Simulation summary

With r2SCAN+rVV10, we obtain for zinc cyanamide (ZnCN$_{2}$) (space group No. 122) a mean atomic volume of 12.8 Å³/atom. Measurements on it find a volume of 13.16 Å³/atom (293 K, diffraction).
Calculations on the (10-2) surface of NaLa2TaO6 (space group P21/c) with r²SCAN yield a surface energy per unit area of 1.02 J/m^2.
With r²SCAN, we obtain for Ta$_{3}$ZrC$_{4}$ (space group No. 139) a current spin polarization (I$_{maj}$ − I$_{min}$)/(I$_{maj}$ + I$_{min}$) of 0.00 %, a smallest principal value of the plasma frequency tensor of 6.15 eV, a largest plasma energy ħω_p along any direction of 7.33 eV, a ρ × λ of 8.9 10⁻¹⁶ Ω m², a resistivity × electron MFP, best axis of 8.2 10⁻¹⁶ Ω m² and a ρλ figure of merit along the least favorable axis of 10.7 10⁻¹⁶ Ω m².
Calculations on RhLiS$_{2}$ (space group No. 164) with r²SCAN yield a ρ of 4.60 g cm⁻³, an energy relative to competing phases of -13 meV atom⁻¹ and an E$_{coh}$ per atom of 4.20 eV/atom.
Calculations on magnesium hafnate (MgHfO$_{3}$) (space group No. 148) (temperature: 300) with HSE06 yield a HSE06 lattice thermal conductivity κ$_{lat}$ in the c direction at 300 K from the phonon Boltzmann equation of 8.34 W/(m K).
Calculations on HgAsP (space group No. 160) with a photodiode's simulation (drift-diffusion, with HSE06's gap and carriers and r2SCAN+rVV10's spectrum) (remark: for evenly absorbed light, since the calculation absorbs none) yield a saturation current density J$_{sat}$ of 6028.9 A/cm².
With r²SCAN, we obtain for ThGeS (space group No. 139) a r2SCAN superconducting gap anisotropy on the Fermi surface of 145 %, a r2SCAN superconducting coherence length in the clean limit of 160 nm, a r2SCAN London penetration depth λ$_{L}$ in the clean limit of 61 nm, a λ⟨ω²⟩ of 106.4 meV² and a r2SCAN logarithmically averaged phonon energy ħω_log of 7.5 meV.
Calculations on HfZnN$_{2}$ (space group No. 156) with r2SCAN, from the elastic constants yield a polycrystalline P-wave velocity V$_{P}$ of 5.89 km s⁻¹, a polycrystalline transverse sound velocity of 3.16 km s⁻¹ and a Debye characteristic temperature from elastic data of 452 K.